According to GGA-PBEsol, GaAl3N4 [I-42m] (-1.5% biaxial strain in the (100) plane) has a polycrystalline Poisson's ratio ν (Hill average) of 0.267, a polycrystalline longitudinal elastic wave velocity v<sub>l</sub> of 9.441 km s⁻¹, a v<sub>t</sub> (polycrystal) of 5.320 km s⁻¹ and a Θ<sub>D</sub> (elastic) of 803.6 K. According to LDA, B1 ScAs has a polycrystalline Poisson's ratio ν (Hill average) of 0.248, a polycrystalline longitudinal elastic wave velocity v<sub>l</sub> of 5.906 km s⁻¹, a v<sub>t</sub> (polycrystal) of 3.421 km s⁻¹ and a Θ<sub>D</sub> (elastic) of 422.0 K. At the LDA level, B1 CaTe shows a polycrystalline Poisson's ratio ν (Hill average) of 0.243, a polycrystalline longitudinal elastic wave velocity v<sub>l</sub> of 4.192 km s⁻¹, a v<sub>t</sub> (polycrystal) of 2.443 km s⁻¹ and a Θ<sub>D</sub> (elastic) of 259.4 K. At the GGA-PBEsol level, fcc Ca shows a polycrystalline Poisson's ratio ν (Hill average) of 0.308, a polycrystalline longitudinal elastic wave velocity v<sub>l</sub> of 4.170 km s⁻¹, a v<sub>t</sub> (polycrystal) of 2.196 km s⁻¹ and a Θ<sub>D</sub> (elastic) of 212.8 K. In the lab, it shows a Poisson's ratio of 0.305, a longitudinal speed of sound of 4180 m/s (α (Cu type, fcc)), a transverse speed of sound of 2.49 km/s and a Debye temperature of 230 K (fcc, low-temperature value). According to GGA-PBEsol, zincblende AlP [F-43m] (+2.4% uniaxial deformation along [001]) has a polycrystalline Poisson's ratio ν (Hill average) of 0.269, a polycrystalline longitudinal elastic wave velocity v<sub>l</sub> of 7.877 km s⁻¹, a v<sub>t</sub> (polycrystal) of 4.426 km s⁻¹ and a Θ<sub>D</sub> (elastic) of 534.9 K. Experimentally, unstrained AlP (F-43m) has a Debye temperature of 687 K (300 K). At the GGA-PBEsol level, rocksalt NbC shows a polycrystalline Poisson's ratio ν (Hill average) of 0.236, a polycrystalline longitudinal elastic wave velocity v<sub>l</sub> of 8.681 km s⁻¹, a v<sub>t</sub> (polycrystal) of 5.104 km s⁻¹ and a Θ<sub>D</sub> (elastic) of 757.2 K. Measurements on NbC (Fm-3m) find a Poisson's ratio of 0.22 (298 K) and a Debye temperature of 637 K (NaCl type, 298 K, diffraction, X-ray Debye-Waller factors). According to GGA-PBEsol, Fe<sub>3</sub>Ag [Pm-3m] has a polycrystalline Poisson's ratio ν (Hill average) of 0.345, a polycrystalline longitudinal elastic wave velocity v<sub>l</sub> of 5.369 km s⁻¹, a v<sub>t</sub> (polycrystal) of 2.610 km s⁻¹ and a Θ<sub>D</sub> (elastic) of 375.4 K. According to GGA-PBEsol, AlN [F-43m] has a polycrystalline Poisson's ratio ν (Hill average) of 0.253, a Vickers hardness (empirical model) of 18.05 GPa, a polycrystalline longitudinal elastic wave velocity v<sub>l</sub> of 10.55 km s⁻¹, a v<sub>t</sub> (polycrystal) of 6.069 km s⁻¹ and a Θ<sub>D</sub> (elastic) of 916.8 K. Experiment gives AlN (P63mc) a Poisson's ratio of 0.24 (ceramic, substrate material), a longitudinal speed of sound of 10.4 km/s, a transverse speed of sound of 6.4 km/s (from the single-crystal elastic constants) and a Debye temperature of 1150 K (298 K). Experiment gives AlN (hexagonal, P63mc) a Vickers hardness of 1200 kgf/mm². At the GGA-PBE level, rock-salt ZnO [Fm-3m] shows a polycrystalline Poisson's ratio ν (Hill average) of 0.336, a polycrystalline longitudinal elastic wave velocity v<sub>l</sub> of 6.133 km s⁻¹, a v<sub>t</sub> (polycrystal) of 3.050 km s⁻¹ and a Θ<sub>D</sub> (elastic) of 470.8 K. As measured, ZnO (P63mc) has a longitudinal speed of sound of 6340 m/s and a transverse speed of sound of 2.84 km/s (293 K). As measured, ZnO (wurtzite, P63mc) has a Poisson's ratio of 0.357 (single crystal, 293 K, Hill average from single-crystal constants, ultrasonic pulse) and a Debye temperature of 400 K (300 K). At the GGA-PBE level, cubic BAs shows a polycrystalline Poisson's ratio ν (Hill average) of 0.140, a Vickers hardness (empirical model) of 18.89 GPa, a polycrystalline longitudinal elastic wave velocity v<sub>l</sub> of 7.661 km s⁻¹, a v<sub>t</sub> (polycrystal) of 4.958 km s⁻¹ and a Θ<sub>D</sub> (elastic) of 672.2 K. As measured, it has a Poisson's ratio of 0.22 (cubic), a Knoop hardness of 19 GPa and a Debye temperature of 800 K (zincblende). At the GGA-PBEsol level, B1 ZrC shows a polycrystalline Poisson's ratio ν (Hill average) of 0.208, a polycrystalline longitudinal elastic wave velocity v<sub>l</sub> of 8.316 km s⁻¹, a v<sub>t</sub> (polycrystal) of 5.047 km s⁻¹ and a Θ<sub>D</sub> (elastic) of 710.9 K. As measured, it has a Poisson's ratio of 0.2 (face-centred cubic), a longitudinal speed of sound of 8.24 km/s (298 K) and a Debye temperature of 649 K (calorimetric, per gram-atom of alloy, low-temperature heat capacity). According to GGA-PBEsol, bcc Rb has a polycrystalline Poisson's ratio ν (Hill average) of 0.374. In experiments on it, the Poisson's ratio is 0.292 (bcc). According to GGA-PBE, rock-salt RbBr [Fm-3m] (at 3 GPa) has a polycrystalline Poisson's ratio ν (Hill average) of 0.357. Experiment gives RbBr (Fm-3m) at ambient pressure a Poisson's ratio of 0.29 (polycrystal, 298 K). At the GGA-PBEsol level, coloradoite (HgTe) shows a polycrystalline Poisson's ratio ν (Hill average) of 0.348, a polycrystalline longitudinal elastic wave velocity v<sub>l</sub> of 2.785 km s⁻¹, a v<sub>t</sub> (polycrystal) of 1.345 km s⁻¹ and a Θ<sub>D</sub> (elastic) of 138.1 K. Measurements on HgTe (F-43m) find a Poisson's ratio of 0.35 (290 K, Hill average from single-crystal stiffnesses), a longitudinal speed of sound of 2.76 km/s (298 K) and a Debye temperature of 147.5 K (calorimetric, limit T to 0 K). According to GGA-PBEsol, zincblende CdTe [F-43m] (-1.5% (110) biaxial strain) has a polycrystalline Poisson's ratio ν (Hill average) of 0.360, a polycrystalline longitudinal elastic wave velocity v<sub>l</sub> of 3.275 km s⁻¹, a v<sub>t</sub> (polycrystal) of 1.530 km s⁻¹ and a Θ<sub>D</sub> (elastic) of 158.6 K. As measured, unstrained CdTe (F-43m) has a Debye temperature of 162 K. As measured, unstrained CdTe (zincblende, F-43m) has a Poisson's ratio of 0.41, a longitudinal speed of sound of 3.4 km/s (300 K) and a transverse speed of sound of 1.7 km/s (300 K). According to GGA-PBEsol, GaAl2N3 [I4/mmm] (-1.5% biaxial strain in the (100) plane) has a polycrystalline Poisson's ratio ν (Hill average) of 0.198, a polycrystalline longitudinal elastic wave velocity v<sub>l</sub> of 10.21 km s⁻¹, a v<sub>t</sub> (polycrystal) of 6.262 km s⁻¹ and a Θ<sub>D</sub> (elastic) of 1009 K.